TiNbAlC (space group P-3m1), +1.5% biaxial strain in the (0001) plane
functional: DFT (PBE)
calculated E_g: 0.00 eV

ordered AlP₀.₅As₀.₅ (space group P4̄m2, no. 115)
functional: DFT (PBE)
remark: without LO-TO splitting
ω_max(Γ): 430 cm^-1

Ni₃Tl₂Ga (space group P6₃/mmc, no. 194)
functional: DFT (PBE)
max. atomic spin moment m_s: 0.000 μB

Ga4PN3 (space group P-43m)
functional: r2SCANh
calculated E_g: 0.62 eV

V2Se5 (space group I4/mmm)
functional: DFT (LDA)
mean density of states in a window of roughly ±0.2 eV centred on E_F: 0.788 states/eV per atom

alpha-quartz SiO₂ (space group P3₁21, no. 152), biaxial ε_∥ = -1%, (0001) plane
functional: DFT (PBE)
calculated min. direct gap: 6.129 eV
experiment: unstrained SiO2 (P42/mnm): optical gap 8.75 eV (single crystal, 290 K, optical absorption threshold)

PbGe₂Si₃N₈ (space group Pm, no. 6)
functional: DFT (PBEsol)
crystal density: 5.454 g/cm3
average nearest-neighbor distance ⟨d_NN⟩: 1.794 angstrom
a-axis lattice constant: 7.729 angstrom
lattice constant b: 3.055 angstrom
unit-cell edge length c: 7.945 angstrom
angle between the a and c axes of the conventional cell: 117.0 °

TaSnS3Se, sheet, -1% biaxial strain in its plane
functional: DFT (r2SCAN)
mean density of states in a window of roughly ±0.2 eV centred on E_F: 0.399 states/eV per atom
strain-induced change in total energy: 1.667 meV/atom
average in-plane stress σ_2D (+ tensile, − compressive): -0.735 N/m